Benchmark for ZrSnF6 (P2/c)

Volume
- measured: 13.83 Å³/atom (295 K, diffraction)
- calculated, r2SCAN: 13.93 Å³/atom
- calculated, r2SCAN+rVV10: 13.43 Å³/atom
- calculated, rev-vdW-DF2: 13.75 Å³/atom
- calculated, PBE0: 15.06 Å³/atom